Calculated properties

We ran HSE06 hybrid DFT on TlGaTe<sub>2</sub> (I4/mcm) and found that its Θ<sub>D</sub> is 144 K. In experiments on it, the Debye temperature is 155 K (TlSe type).
We ran AM05 on fluorite-type AuIn<sub>2</sub> and found that its enthalpy of formation is -0.24 eV atom⁻¹. When AuIn2 (Fm-3m) is measured, the formation enthalpy is -18 kcal/mol, or -0.26 eV/atom (298.15 K).
We ran PBE+D3 on wolframite-type FeWO<sub>4</sub> (remark: D3 may have made this false) and found that its computed E<sub>g</sub> is 0.07 eV.
When monoclinic ZnWO<sub>4</sub> is calculated with HSE06 hybrid DFT, the Θ<sub>D</sub> is 372 K.
When La<sub>4</sub>InSbS<sub>9</sub> (P4<sub>1</sub>2<sub>1</sub>2) is calculated with PBE0, the enthalpy of formation is -1.83 eV atom⁻¹.
We ran DFT-LDA on cubic double perovskite Ba<sub>2</sub>MgWO<sub>6</sub> and found that its volume per atom is 12.7 Å3/atom. In the lab, Ba2MgWO6 (Fm-3m) shows a volume of 13.32 Å³/atom (diffraction).
When HfPtSn (F-43m) is calculated with r2SCAN meta-GGA, the volume per atom is 21.3 Å3/atom. In experiments on it, the volume is 20.94 Å³/atom (diffraction).
When Ce2O3 (P-3m1) (on the r2SCAN+U structure) is calculated with r2SCAN0, the computed minimum direct energy gap is 4.18 eV. In the lab, it shows a band gap of 2.4 eV.
We ran revTPSS on α-Ti<sub>3</sub>SiC<sub>2</sub> and found that its a is 3.056 Å and its cell length c is 17.632 Å. Experiment gives it a = 3.074, c = 17.68 Å (diffraction).
When CdCl2 (R-3m) is calculated with r2SCAN+D3 (remark: the highest polar mode's), the TO phonon wavenumber at the Brillouin zone centre is 207 1/cm.
We ran B3LYP on Cs<sub>2</sub>Cd<sub>3</sub>Te<sub>4</sub> (Ibam) and found that its computed E<sub>g</sub> is 2.59 eV. When it is measured, the band gap is 2.45 eV (single crystal, direct, undoped).
We ran DFT (PBE) on CsErZnSe<sub>3</sub> (Cmcm) and found that its a is 4.156 Å, its b is 16.272 Å and its cell length c is 10.934 Å. As measured, it has a = 4.117, b = 15.816, c = 10.857 Å (153 K, diffraction, on the paper's own axes).
When antifluorite Li<sub>2</sub>O (on the r2SCAN structure) is calculated with G0W0@HSE06, the computed E<sub>g</sub> is 8.64 eV. Measurements on it find an optical gap of 6.6 eV (optical absorption).
When Cu2ZnSiS4 (Pmn21) is calculated with r2SCAN meta-GGA, the a is 7.311 Å, the b is 6.410 Å and the cell length c is 6.116 Å. As measured, it has a = 7.437, b = 6.4, c = 6.139 Å (296 K, diffraction, on the paper's own axes).
We ran PBE+D3 on Ba<sub>2</sub>YInSe<sub>5</sub> (Cmc2<sub>1</sub>) and found that its enthalpy of formation is -1.68 eV atom⁻¹.
When GdScO<sub>3</sub> (Pnma) is calculated with optB88-vdW, the enthalpy of formation is -3.82 eV atom⁻¹.
When epsilon-Cu3Sn (Cmcm) is calculated with vdW-DF3-opt2, the a is 5.528 Å, the b is 48.373 Å and the cell length c is 4.279 Å. In experiments on it, a = 5.52, b = 47.79, c = 4.333 Å (293 K, diffraction, on the paper's own axes).
When β-RuP4 (P-1) is calculated with r2SCAN0, the enthalpy of formation is -0.67 eV atom⁻¹.
We ran B3LYP on Mo (Im-3m) and found that its modulus of elasticity in shear (isotropic) is 118 GPa, its polycrystalline Young's modulus E is 309 GPa, its isotropic Poisson's ratio is 0.306, its elastic constant C<sub>11</sub> is 481 GPa, its elastic constant C<sub>12</sub> is 157 GPa and its elastic constant C<sub>13</sub> is 157 GPa. When Mo (Im-3m) is measured, the shear modulus is 117 GPa (297 K), the Young's modulus is 324 GPa (wire), the Poisson's ratio is 0.32, the C11 is 463 GPa (bcc, single crystal, 300 K) and the C12 is 172.92 GPa (bcc).
We ran r2SCAN+D3 on L12 Zr<sub>3</sub>Al and found that its elastic constant C<sub>33</sub> is 158 GPa, its elastic constant C<sub>44</sub> is 82.8 GPa and its elastic constant C<sub>66</sub> is 82.8 GPa.
We ran rVV10 on tetragonal Heusler Rh<sub>2</sub>FeSn and found that its magnetic moment is 0.98 μB per atom. Measurements on Rh2FeSn (I4/mmm) find a saturation moment per atom of 0.925 μB (tetragonally distorted Heusler, 4.2 K).
We ran OFR2 on hcp Hf and found that its elastic constant C<sub>33</sub> is 208 GPa, its elastic constant C<sub>44</sub> is 57.8 GPa and its elastic constant C<sub>66</sub> is 60.6 GPa. When Hf (P63/mmc) is measured, the C33 is 197 GPa (hcp, single crystal), the C44 is 55.7 GPa (hcp, 298 K) and the C66 is 52 GPa (hcp, single crystal, 298 K, contains 4.1 mass% Zr).
When pyrite FeS<sub>2</sub> (Pa-3) is calculated with PET-OMATPES (a learned potential that was trained on r2SCAN), at its own relaxed structure and not DFT's, the enthalpy of formation is -0.50 eV atom⁻¹. In experiments on FeS2 (Pa-3), the formation enthalpy is -177.8 kJ/mol (pyrite, 298 K).
When ZrSe3 (P21/m) is calculated with vdW-DF-cx, the volume per atom is 23.3 Å3/atom. In the lab, it shows a volume of 23.89 Å³/atom (diffraction).